## antimony (space group I4̄3d)
PBE results
volume: 28.2 Å³ per atom
experiment: Sb (R-3m): volume = 30.21 Å³/atom (299 K, diffraction)